Formula, Space group, measured, Functional, Remark, Result
lithium tetrafluoroborate, P3₁21, -, HSE06 hybrid DFT, -, "calculated smallest direct band-gap energy Eg,dir 10.89 eV"
K2PtBr4, P4/mmm, -, HSE06 hybrid DFT, -, "calculated smallest direct band-gap energy Eg,dir 2.85 eV"
Rb₂NaAlBr₆, Fm-3m, -, HSE06 hybrid DFT, -, "calculated smallest direct band-gap energy Eg,dir 3.84 eV; D_calc 3.63 g/cm³; energy relative to competing phases 62 meV atom⁻¹"
CsNaO₂, Pmmn, -, r2SCAN meta-GGA, -, "calculated smallest direct band-gap energy Eg,dir 2.48 eV"
GdFeO3-type bismuth manganite, -, "BiMnO3 (monoclinic distorted perovskite, C2/c): band gap 0.9 eV (powder, soft X-ray emission and absorption)", r²SCAN+U, -, "calculated smallest direct band-gap energy Eg,dir 0.50 eV"
Y₂Hf₅O₁₃, C2, -, DFT (PBE), -, "calculated smallest direct band-gap energy Eg,dir 4.15 eV"
NaHF(BF4), P-1, -, HSE06 hybrid DFT, -, "calculated smallest direct band-gap energy Eg,dir 10.37 eV"
Mg₃Nb₂O₈, Cmce, -, HSE06 hybrid DFT, -, "calculated smallest direct band-gap energy Eg,dir 6.32 eV; D_calc 4.12 g/cm³; energy relative to competing phases 40 meV atom⁻¹"
CsCuF₄, P4/mmm, -, r2SCAN meta-GGA, -, "calculated smallest direct band-gap energy Eg,dir 1.09 eV"
CsAlF4, C2/c, -, r2SCAN meta-GGA, -, "calculated smallest direct band-gap energy Eg,dir 7.47 eV"
BaAgS₂, C2/m, -, HSE06 hybrid DFT, -, "calculated smallest direct band-gap energy Eg,dir 2.58 eV; D_calc 4.94 g/cm³; energy relative to competing phases 88 meV atom⁻¹"
Ra₂ThO₄, Pbam, -, HSE06 hybrid DFT, -, "calculated smallest direct band-gap energy Eg,dir 4.33 eV; D_calc 8.73 g/cm³"
Ba₂ZnH₆, C2, -, HSE06 hybrid DFT, -, "calculated smallest direct band-gap energy Eg,dir 4.25 eV"
AcVO4, I41/a, -, r2SCAN meta-GGA, -, "calculated smallest direct band-gap energy Eg,dir 3.70 eV"
BaBeSiO4, P31c, -, HSE06 hybrid DFT, -, "calculated smallest direct band-gap energy Eg,dir 6.36 eV"
Cs₃NiO₂(O₂)₂, P1, -, r²SCAN+U, -, "calculated smallest direct band-gap energy Eg,dir 0.74 eV"
RbTaF6, P63/mmc, -, HSE06 hybrid DFT, -, "calculated smallest direct band-gap energy Eg,dir 8.72 eV"
erbium aluminum borate, R32, -, r²SCAN0, 4f levels left out, "calculated smallest direct band-gap energy Eg,dir 8.88 eV"
AgNiPdF₅, Pm, -, r²SCAN+U, -, "calculated smallest direct band-gap energy Eg,dir 1.40 eV"
LiBeAs, P4/nmm, -, HSE06 hybrid DFT, -, "calculated smallest direct band-gap energy Eg,dir 1.92 eV"
potassium tritelluride, Imma, -, HSE06 hybrid DFT, -, "calculated smallest direct band-gap energy Eg,dir 0.83 eV"
Rb₂CrCl₅, I4mm, -, r²SCAN+rVV10, -, "calculated smallest direct band-gap energy Eg,dir 1.83 eV"
YScF₆, Fm-3m, -, PBE0, -, "calculated smallest direct band-gap energy Eg,dir 10.16 eV; D_calc 2.79 g/cm³"
Cd₂SnGeAs₄, I-4, -, HSE06 hybrid DFT, -, "calculated smallest direct band-gap energy Eg,dir 0.41 eV"
RaBiO₂I, Cmcm, -, HSE06 hybrid DFT, -, "calculated smallest direct band-gap energy Eg,dir 4.05 eV"
Cs₂BiInCl₆, C2/m, -, HSEsol, -, "calculated smallest direct band-gap energy Eg,dir 2.22 eV; D_calc 3.79 g/cm³; energy relative to competing phases 81 meV atom⁻¹"
LaAsO₃, P2₁/m, -, HSE06 hybrid DFT, -, "calculated smallest direct band-gap energy Eg,dir 3.98 eV"
NaLi₂BN₂, Pnnm, -, r2SCAN meta-GGA, -, "calculated smallest direct band-gap energy Eg,dir 3.07 eV"
SrCuScS₃, P2₁/m, -, HSEsol, -, "calculated smallest direct band-gap energy Eg,dir 1.43 eV; D_calc 4.01 g/cm³; energy relative to competing phases 14 meV atom⁻¹"
bromine monochloride, P-1, -, HSE06 hybrid DFT, -, "calculated smallest direct band-gap energy Eg,dir 2.47 eV"
Rb₃NiCl₅, C2/m, -, r²SCAN+U, -, "calculated smallest direct band-gap energy Eg,dir 2.86 eV"
YAlTe₃, I-4m2, -, HSE06 hybrid DFT, -, "calculated smallest direct band-gap energy Eg,dir 0.33 eV"